NbNaOH3 [P-1, #2] by WC => E_f -0.7 eV per atom
LaAs2FeO6 [R3m] by DFT (PBE) (remark: doubtful: it includes the strain energy of another functional's geometry) => E_f -1.7 eV per atom
BaMgSi [P4/nmm] by WC => atomic volume 27 Å^3/atom; vs experiment: volume 27.88 Å³/atom (diffraction)
Cu2InGaS4 [I-4] by PBEsol+D3(BJ)+SOC => calculated direct band gap 0.231 eV
HfZrSe4, sheet, +2.4% uniaxial strain in its plane, at right angles to a shortest lattice vector by DFT (PBE) (remark: doubtful) => electron band mass 0.31 mₑ
TiMo2Ni9 [R3m] by DFT (PBEsol) => a 5.016 Å, c-axis length 18.87 Å, mass per unit volume 9.305 g/cm³, mean nearest-neighbour distance 2.487 Å, shortest bond length from Ni to its first coordination sphere 2.454 Å, distance from Ni to its farthest first-shell neighbor 2.633 Å
fluorite-type SnO2 [Fm-3m, #225] by PET-MAD-S 1.6 (machine-learned potential) => frequency of the lowest Γ-point optical mode (negative values denote imaginary frequencies) 310.3 cm-1
rhombohedral TiBaO3 [R3m, #160], biaxially strained by +3% in the (0001) plane by DFT (PBE) => atomic volume 14 Å^3/atom; vs experiment: unstrained TiBaO3 (R3m): volume 12.84 Å³/atom (diffraction)
Mn2SeO6 [P42/mnm, #136] by PBE+U => atomic volume 11 Å^3/atom
HfZr2TiSi4 [Pmm2], at 12 GPa by SCAN => mean density of states in a window of roughly ±0.2 eV centred on EF 0.423 states/eV per atom
Zn4MgO5 [R3m, #160], biaxially strained by +1.5% in the (0001) plane by DFT (PBE) => hole effective mass (harmonic mean over directions) 0.541 mₑ, E_strained − E_unstrained 3.958 meV per atom, average in-plane stress (tensile positive) 3.492 GPa
TaW3 [Fm-3m] by SevenNet-0 (machine-learned potential) => E_f -0.2 eV per atom
PtPdAsI [P3m1, #156] by DFT (PBEsol) (remark: doubtful: it includes the strain energy of another functional's geometry) => E_f -0.1 eV per atom
Zr3HfN4 [P-3m1, #164], ordering with P-3m1 symmetry, 12% of pairs unlike by RPBE => mean density of states in a window of roughly ±0.4 eV centred on EF 0.279 states/eV per atom, ΔE vs. P-6m2 order 0.436 meV per atom
Nb2TaZrN4 [Pmm2, #25], biaxially strained by -3% in the (001) plane by SCAN => mean density of states in a window of roughly ±0.2 eV centred on EF 0.299 states/eV per atom
Hf2SrBaO6 [P4/mmm, #123], -2% [010] uniaxial strain by r2SCAN meta-GGA => atomic volume 14 Å^3/atom
Ir2Co [P-3m1, #164], biaxially strained by +2% in the (0001) plane by DFT-LDA => mean density of states in a window of roughly ±0.2 eV centred on EF 1.171 states/eV per atom, average band velocity magnitude at EF 4.408 10⁵ m/s, spin polarization ratio near the Fermi energy -15.35 %, largest local magnetic moment (spin contribution) 1.341 μ_B
SnTiBa2O6 [Fm-3m, #225] by DFT-LDA => calculated energy band gap 3.1 eV
Sn3SiO8 [Immm] by rigid-ion Morse (force field) => atomic volume 11 Å^3/atom
TlCl [Cmcm], +1% biaxial strain in the (100) plane, other dimensions held by DFT (PBEsol) => calculated energy band gap 2.2 eV; vs experiment: unstrained TlCl (CsCl structure, Pm-3m): band gap 3.25 eV (4.2 K, indirect, X6+ to R6-)
Sc2YLaO6 [P4/mmm, #123] by DFT (PBEsol) (remark: without LO-TO splitting) => highest optical phonon frequency at Γ 796 cm-1
Sn5CuNi4 [P4/m, #83] by WC => calculated energy band gap 0.0 eV
zinc-blende ZnS [F-43m, #216], -0.8% [001] uniaxial strain by SCAN => calculated direct band gap 2.484 eV; vs experiment: unstrained ZnS (sphalerite, F-43m): band gap 3.54 eV (298 K)
Ti3Ag5 [P4/mmm], on the lattice of Ti3Pd5 by DFT (PBEsol) => mean density of states in a window of roughly ±0.2 eV centred on EF 0.934 states/eV per atom, spin polarization ratio near the Fermi energy -4.93 %, largest local magnetic moment (spin contribution) 0.163 μ_B
HfSiC2 [P3m1] by DFT (PBEsol) => mean density of states in a window of roughly ±0.4 eV centred on EF 0.385 states/eV per atom
AlGa3In2P6 [Cm, #8], biaxially strained by -0.8% in the (100) plane by DFT (PBEsol) => electron band mass 0.19 mₑ
Mo5W3N8 [C2/m, #12], -2% [001] uniaxial strain by r2SCAN meta-GGA (remark: doubtful: the cell may not be fully relaxed) => atomic volume 10 Å^3/atom
ZrW3Se8 [P-6m2, #187] by MACE-MPA-0 (machine-learned potential) (remark: doubtful: it includes the strain energy of another functional's geometry) => E_f -0.6 eV per atom
GeC3O8 [C2, #5] by MACE-MPA-0 (machine-learned potential) => frequency of the lowest Γ-point optical mode (negative values denote imaginary frequencies) 104.4 cm-1
MoLi6O6 [R-3, #148] by HSE06@PBE => calculated energy band gap 4.3 eV
RuSr2O2S2 [I4/mmm, #139] by WC => calculated energy band gap 0.0 eV
MnFe [Pm-3m, #221], at 10 gigapascals by DFT (PBEsol) => mean density of states in a window of roughly ±0.2 eV centred on EF 1.058 states/eV per atom, average band velocity magnitude at EF 3.287 10⁵ m/s, spin polarization ratio near the Fermi energy 47.26 %